DFT results

In$_3$Rh$_2$ (space group P$\bar{3}$m1, #164) by GGA-PBEsol -> volume per atom 18.9 Å³/atom
C$_4$H$_5$N$_3$Se (space group P$\bar{1}$, #2) by r2SCAN+D3(BJ) -> volume per atom 10.9 Å³/atom
TiCdSi$_2$O$_7$ (space group C2, #5), lattice fixed to that of CdZrSi$_2$O$_7$ by HSE -> photon energy at which the absorption coefficient reaches 10 μm⁻¹ 4.449 eV, reflectance R at λ = 589 nm 9.965 %, index of refraction n for 589 nm light 1.923, optical extinction coefficient at a wavelength of 589 nm 0.000, index of refraction n for 193 nm light 1.907, optical extinction coefficient at a wavelength of 193 nm 0.577
PdPtGeSi (space group Pm, #6) by GGA-PBEsol -> volume per atom 15.4 Å³/atom
Zr4Ti4CuAg3 (space group Cm), -1.5% biaxial strain in the (010) plane by LDA -> D(E) averaged from about 0.4 eV below to about 0.4 eV above E$_F$ 0.881 states/eV per atom
PbCaBa (space group Pnma, #62) by ωB97X -> theoretical minimum vertical band gap 3.896 eV
PdSnTe$_3$Se (space group P3m1, #156), under biaxial strain of +1.5% in the (0001) plane by GGA-PBEsol -> theoretical energy gap 0.00 eV
TiS$_2$O$_6$ (space group P$\bar{3}$m1, #164) by SevenNet-l3i5+D3(BJ) (machine-learned potential) (remark: without LO-TO splitting) -> ω$_{max}$(Γ) 1073 1/cm
WPt4SSe9 (space group P3m1) by r2SCAN+rVV10 -> D(E) averaged from about 0.4 eV below to about 0.4 eV above E$_F$ 0.209 states/eV per atom
ordered LaGe$_{0.25}$Si$_{0.75}$ (space group Pmm2, #25), under biaxial strain of +1.5% in the (001) plane by HSE -> D(E) averaged from about 0.2 eV below to about 0.2 eV above E$_F$ 0.664 states/eV per atom, strain energy 5.766 meV per atom, mean in-plane stress (negative in compression) 2.378 GPa
D019 Fe$_3$Ge (space group P6$_3$/mmc, #194), uniaxial strain ε = -1.2% along [0001] by r²SCAN -> magnetization M 1.90 μ_B/atom; vs expt.: unstrained Fe3Ge (hexagonal DO19, P63/mmc): saturation moment per atom 1.637 μB (5 K, VSM magnetometry)
Ta$_3$N$_5$ (space group Cmcm, #63), under biaxial strain of +1% in the (100) plane, other dimensions fixed by r²SCAN -> strain energy 4.096 meV per atom, mean in-plane stress (negative in compression) 5.384 GPa
B$_4$NPAs$_2$ (space group P$\bar{4}$m2, #115) by GFN1-xTB (tight binding) -> volume per atom 11.0 Å³/atom
Hf$_2$MgB$_6$ (space group P6/mmm, #191) by GGA-PBEsol -> bulk modulus B 227 GPa
Si2CO6 (space group C2), +1% biaxial strain in the (001) plane by GGA-PBEsol -> volume per atom 10.5 Å³/atom
HgZnCuBSe$_4$ (space group I$\bar{4}$, #82) by GGA-PBEsol -> formation energy -0.27 eV/atom